DFT (PBEsol) predicts that a Sn dopant on a Sb site (SnSb) (site 3 of 3) in triclinic Ga7P4Sb3 [P1, No. 1] (substitution level 1/6) has a calculated HOMO-LUMO gap of 0.000 eV.
r2SCAN meta-GGA gives wurtzite InP [P63mc, No. 186] an average volume per atom of 25.7 Å³/atom. Measurements on InP (F-43m) find a volume of 25.03 Å³/atom (diffraction).
DFT (PBEsol) gives a neutral Re vacancy defect (VRe) in cubic ReO3 [Pm-3m, No. 221] (32-atom supercell, Re-rich conditions) an E_f of 12.15 eV.
PBE+D3(BJ) gives hexagonal ReSTe [P63mc, No. 186] a calculated VBM–CBM gap of 0.00 eV.
DFT (PBE) gives triclinic Nb5TaO15 [P1, No. 1] (remark: doubtful: it includes the strain energy of another functional's geometry) an enthalpy of mixing ΔH_mix from the Cm end members Ta2O5 and Nb2O5 of -2.651 meV/atom.
DFT (PBE) gives a (11-20) film of Bi (about 9 Å thick, with Sb for the outermost Bi) a work function φ of 4.42 eV.
rSCAN gives the (0001) hexagonal-diamond Ge surface [P63/mmc, No. 194] (H-terminated 9.9 Å slab) a calculated VBM–CBM gap of 0.50 eV.
DFT (PBEsol) predicts that a Ge dopant on a Ga site (GeGa) in rhombohedral AlGaB2N4 [R3m, No. 160] (substitution level 1/4) has a unit-cell edge length a of 2.852 Å, a c lattice constant of 28.33 Å, an average of the 4 shortest interatomic distances from the doping site of 1.828 Å and a per-atom volume change ΔV/V_0 of -0.533 %.